{"compound": "monoclinic WMn3P2As2", "space_group": "No. 6", "system": "biaxially strained by +3.6% in the (001) plane", "method": "LDA", "magnetic moment per atom [μB per atom]": 0.69}
{"compound": "cubic BaHF", "space_group": "No. 216", "method": "GGA-PBEsol", "Poisson's ratio from the Hill-averaged bulk and shear moduli": 0.280, "longitudinal sound speed in the polycrystalline material [km s⁻¹]": 4.191, "vt (polycrystal) [km s⁻¹]": 2.315, "Debye temperature from elastic constants [K]": 283.4}
{"compound": "trigonal AlGaPSb", "space_group": "No. 156", "method": "PET-OMat-S (machine-learned potential)", "remark": "without LO-TO splitting", "highest Γ-point phonon frequency [cm^-1]": 365}
{"compound": "IrTe2", "space_group": "P-3m1", "method": "rVV10", "V/N [Å³/atom]": 25.9, "lab value": "IrTe2 (C2): volume 23.77 Å³/atom (100 K, diffraction)"}
{"compound": "rock salt ZrAs", "method": "GGA-PBEsol", "compression modulus [GPa]": 130}
{"compound": "orthorhombic ZrOHCl", "space_group": "No. 25", "system": "biaxially strained by +0.8% in the (001) plane", "method": "CHGNet 0.3.0 (machine-learned potential)", "remark": "doubtful: it relaxed to a cell whose proportions differ from the given one's by over 8%", "V/N [Å³/atom]": 14.1}
{"compound": "monoclinic SeS2", "space_group": "No. 5", "system": "P1-ordered, unlike-pair fraction 67%", "method": "PBE+D3(BJ)", "E_rel (reference: C2 ordering, 67% unlike pairs) [meV/atom]": 0.000}
{"compound": "D022 Al3Ta", "system": "ε = +2% along [110], all other strain components zero", "method": "EAM (force field)", "remark": "without LO-TO splitting", "highest Γ-point phonon frequency [cm^-1]": 276}